Simulation summary

Ca3BiClBr2 [P4/mmm] by hybrid DFT (HSE06) -> calculated electronic band gap 2.5 eV
Zn2GaGe [Pmma] by hybrid DFT (HSE06) -> calculated electronic band gap 0.0 eV
YMnC2 [Cmcm], moments alternating up-down-up-down by HSEsol -> calculated electronic band gap 0.0 eV
HgSe [I-43m] by DFT (LDA) -> calculated electronic band gap 0.0 eV; vs experimental value: HgSe (F-43m): band gap = 0.0 eV (zero-gap material)
BaSrNb4O12 [P2/m], (100)-plane biaxial strain: -1.2% by DFT (r2SCAN) -> calculated electronic band gap 3.2 eV; vs experimental value: unstrained Sr0.5Ba0.5Nb2O6 (tetragonal tungsten bronze, P4bm): band gap = 3.26 eV (ceramic, spectroscopic ellipsometry)
Pb2CdHgSe4 [P3m1] by GLLB-SC -> calculated electronic band gap 1.0 eV
AgScPt2Ga2 [P-3m1] by HSEsol -> calculated electronic band gap 0.0 eV
Pd2AuTe6 [P-31m], -2.4% biaxial strain in the (0001) plane by hybrid DFT (HSE06) -> calculated electronic band gap 0.0 eV
C15 ZrFe2, lattice parameters set to NpFe2 values by HISS -> calculated electronic band gap 0.0 eV
Co5NiS8 [F-43m] by DFT (LDA) -> calculated electronic band gap 0.0 eV
InGa5P2Sb4 [P3m1], (0001)-plane biaxial strain: +1.5% by SOGGA -> calculated electronic band gap 0.0 eV
Tl2SeCl4Br2 [I4/mmm] by DFT-PBEsol -> calculated electronic band gap 1.9 eV
Na2BaSrB2O6 [Cm], (100)-plane biaxial strain: +1% by DFT (r2SCAN) -> calculated electronic band gap 4.3 eV
Hg2Tl4SeS [P2/m] by hybrid DFT (HSE06) -> calculated electronic band gap 0.0 eV
Sr2ZrSnO6 [C2/m] by DSH -> calculated electronic band gap 7.2 eV
Fe3In [P63/mmc], ↑↑ spin arrangement by PBEsol+SOC -> calculated electronic band gap 0.0 eV
Cu8Al [I4/mmm] by r²SCAN+SOC -> calculated electronic band gap 0.0 eV
TaIrCo4 [F-43m], (001) biaxial strain, ε∥ = +1.5%, ε⊥ = 0 by PBEsol+DMFT -> calculated electronic band gap 0.0 eV
ordered Ta0.5Nb0.5S2 [R3m] by rVV10 -> calculated electronic band gap 0.0 eV
Zn3Y2O6 [R3m] by DFT-PBEsol -> calculated electronic band gap 1.4 eV
Zr3NiO [Cmcm], (001)-plane biaxial strain: -2% by PBEsol+DMFT -> calculated electronic band gap 0.0 eV
TaSn3Se8 [P-3m1] by vdW-DF-cx -> calculated electronic band gap 0.0 eV
C6H14N4O4Te2 [P-1], at 1 gigapascals by DD-RSH-CAM -> calculated electronic band gap 3.8 eV
AcMnTeO6 [P-31m] by HSE03 (remark: not the ground state) -> calculated electronic band gap 0.0 eV